DFT results

* ZnMg3O4 [C2/m, no. 12], (0 1 0) surface, 6.0 Å slab: PBE ionization potential 4.86 eV
* CaZn2As2 [P-3m1], (10-11) surface, 12.9 Å film: HSE06@PBE ionization potential 5.05 eV
* Ag2O, (111)-oriented film, ≈8 Å thick, O → Se substitution at the outermost O sites: optB86b-vdW ionization potential 5.36 eV
* TiSiO4 [Cmmm, no. 65], (0 1 0) surface, 9.4 Å slab: vdW-DF-cx ionization potential 7.34 eV
* InTe [P6_3/mmc, no. 194], 2D sheet, number of layers: 1: HSE06@PBE ionization potential 5.80 eV
* CdMgCl4 [C2/m, no. 12], 2D sheet, thickness of 2 layers: LDA ionization potential 8.24 eV
* TiHgN2 [P3m1, no. 156], (11-20) surface, 6.9 Å slab: PBE ionization potential 4.56 eV
* SnSi5 [P3m1, no. 156], (11-20) surface, 4.0-Å-thick slab passivated with hydrogen: HSE06@PBE ionization potential 5.46 eV
* Cd3S2Se [P3m1, no. 156], (11-20) surface, 6.4 Å slab: revPBE ionization potential 5.68 eV
* SnSi3 [Fmm2], (010) surface, 4.8 Å film, hydrogen-capped: RPBE ionization potential 4.86 eV
* SnGeO4 [P2_1/c, no. 14], (0 1 0) surface, 7.5 Å slab: PBE ionization potential 7.50 eV
* Ge2SSe [Pmc21], sheet, 4 layers: HSE06@PBE (remark: doubtful) ionization potential 5.04 eV; vs observed: Ge2SSe (alloy, Pnma): ionisation energy 5.6 eV (XPS)
* GeSi2 [Imm2], (010) surface, 5.9 Å film, hydrogen-capped: r²SCAN ionization potential 5.03 eV
* CsCl [Pm-3m, no. 221], (1 1 0) surface, 14.0 Å slab: PBE ionization potential 5.44 eV; vs observed: CsCl (Pm-3m): ionisation energy 7.71 eV (photoelectric threshold)
* In2BrI [Amm2, no. 38], (0 1 0) surface, 4.6 Å slab: LDA ionization potential 5.45 eV
* SnPbSe2 [P4/nmm, no. 129], (1 0 0) surface, 8.7 Å slab: HSE06 ionization potential 4.80 eV
* InTi2N3 [P-3m1, no. 164], (10-10) surface, 5.3 Å slab: PBEsol ionization potential 5.55 eV
* C [Ia-3, no. 206], (0 0 1) surface, 8.9-Å-thick slab passivated with hydrogen: PBEsol ionization potential 3.40 eV
* SnC [P3m1, no. 156], (11-20) surface, 3.5 Å slab: LDA ionization potential 4.40 eV
* ferroelectric NbLiO3 [R3c, no. 161], (11-20) surface, 10.4 Å slab: PBEsol ionization potential 6.71 eV
* In2SeS [R3m, no. 160], 2D sheet, thickness of 2 layers: PBE+D3(BJ) (remark: doubtful) ionization potential 5.68 eV
* AuRbO2 [Cmcm, no. 63], (1 0 0) surface, 11.8 Å slab: PBE ionization potential 3.62 eV
* SnSe2 [I-42d, no. 122], (1 1 0) surface, 8.9 Å slab: r²SCAN ionization potential 6.32 eV
* CuPt-ordered In2AsSb [R3m, no. 160], (11-20) surface, 6.7 Å slab: r2SCAN+D3(BJ) ionization potential 4.96 eV
* BN [P-6m2, no. 187], 2D sheet, thickness of 3 layers: PBE ionization potential 5.77 eV
* GeSSe [P3m1, no. 156], 2D sheet, thickness of 2 layers: r²SCAN (remark: doubtful) ionization potential 6.32 eV
* Li2SbNbO6 [Amm2, no. 38], (0 1 0) surface, 13.3 Å slab: PW91 ionization potential 7.58 eV
* zinc-blende SiGe, (1 1 0) surface, 5.9-Å-thick slab passivated with hydrogen: HSE06@PBE ionization potential 5.07 eV
* Bi2Sb2Se3Te3 [Cm, no. 8], 2D sheet, thickness of 2 layers: PBE+D3(BJ) (remark: doubtful) ionization potential 5.49 eV
* CO2 [P3_121, no. 152], (0001) surface, 7.7 Å slab: PBE0@PBE ionization potential 11.03 eV
* AlIn3P4 [P3m1, no. 156], (11-20) surface, 8.1 Å slab: PBEsol ionization potential 5.51 eV
* Li2Te, (111) film, about 11 Å thick, with In for the outermost Li: SCAN ionization potential 4.71 eV